Simulation summary

ordered Hf₀.₅Zr₀.₅C (R3̄m, rhombohedral), -1% biaxial strain parallel to (0001) | GGA-PBE | lowest optical phonon frequency at Γ (imaginary shown as negative) 161.1 cm⁻¹
W (P63/mmc) | r²SCAN (remark: doubtful) | Fermi-surface average of v_F 5.477 10⁵ m/s
CdZnS2 (P-4m2), +1% uniaxial strain along [110] | LDA | mean lateral strain ε_lat -0.392 %
Bi₂Te₃ (R3̄m, rhombohedral) | PBE+D3(BJ) | computed minimum direct band gap 0.239 eV [experiment: smallest direct gap 0.18 eV]
Fe4SbP (P4mm) | SevenNet-0 (machine-learned potential) | enthalpy of formation -0.18 eV/atom
AlB₂P₂Sb (P3m1, trigonal), pressure: 2.5 GPa | HSE06@PBE | computed band gap 1.02 eV
Sc₂Ge₂Se₂S₃ (P3m1, trigonal), under biaxial strain of +1% in the (0001) plane, other dimensions fixed | rVV10 | mean distance to the closest neighbouring atom 2.691 Å | shortest Ge–neighbor distance in the first coordination shell 2.754 Å | maximum first-shell Ge–neighbour separation r_max 2.849 Å
ZnPbTe₂ (I4/mcm, tetragonal), pressure: 4 GPa | GGA-PBE | computed band gap 0.00 eV
AlN, pressure: 6 GPa | GGA-PBE | lowest optical phonon frequency at Γ (imaginary shown as negative) 235.6 cm⁻¹ | average high-frequency dielectric constant 4.505 | n_∞ (orientational average) 2.122 | extraordinary minus ordinary refractive index 0.052 [experiment: AlN (P63mc) at ambient pressure: electronic permittivity 4.6, refractive index 2.1 (infrared)]
YAl4N5 (C2/m) | MACE-MPA-0 (machine-learned potential) | atomic volume 10.3 Å3/atom
GaCo₂Nb (P4/mmm, tetragonal) | PET-OMat-S (machine-learned potential) | lowest optical phonon frequency at Γ (imaginary shown as negative) 142.3 cm⁻¹
cubic ZrBaO₃, under biaxial strain of +3% in the (001) plane, other dimensions fixed | rigid-ion Morse (force field) | strain-induced change in total energy 33.59 meV per atom | direction-averaged in-plane stress σ_ip (positive for tension) 11.07 GPa
HfTi2C3 (C2/m) | GGA-PBE | ρ 7.770 g/cm^3 | mean distance to the closest neighbouring atom 2.200 Å | unit-cell parameter a 5.459 Å | cell length b 9.456 Å | c 5.450 Å | β (conventional cell) 109.5 deg
WC-type ZrTe, +0.75% biaxial strain parallel to (0001) | LDA (remark: doubtful) | density of states within about 0.2 eV of the Fermi energy 0.158 states/eV per atom
MoSeTe (P-3m1) | rev-vdW-DF2 | atomic volume 22.9 Å3/atom
cubic perovskite CaSnO3 (Pm-3m) | GW (G₀W₀@PBE) | computed band gap 3.57 eV [experiment: CaSnO3 (Pnma): band gap 4.6 eV (powder, diffuse reflectance)]
ordered Mn₃Al₀.₅Ga₀.₅C (P4/mmm, tetragonal) | r²SCAN | total magnetic moment per atom 1.63 Bohr magnetons per atom
TaTiSiGe (Pmm2, orthorhombic) | r²SCAN | density of states within about 0.2 eV of the Fermi energy 0.480 states/eV per atom
Sn3SiO8 (P2/m) | GGA-PBEsol | m_e* 0.22 m0
HgRu₃C (Pm3̄m, cubic), [110] axis strained uniaxially by -1% | rev-vdW-DF2 (remark: doubtful) | maximum local spin moment 0.000 μB | strain-induced change in total energy 1.146 meV per atom | axial stress under uniaxial loading (tensile positive) -2.673 GPa
VWSe2Te2 (P3m1), on the lattice of NbWSe2Te2 | optB86b-vdW | density of states within about 0.2 eV of the Fermi energy 0.288 states/eV per atom | spin polarization near the Fermi level -41.05 % | maximum local spin moment 0.796 μB
γ′-Ni₄N, +0.5% biaxial strain parallel to (110) | LDA | atomic volume 9.7 Å3/atom
SnRbCsCl₆ (F4̄3m, cubic) | GGA-PBEsol (remark: doubtful) | reciprocal of the direction-averaged inverse hole effective mass 1.567 m0
ordered In₀.₂₅Ga₀.₇₅As (Amm2, orthorhombic), +4.5% biaxial strain parallel to (001) | LDA (remark: without LO-TO splitting) | top zone-centre optical mode 244 cm⁻¹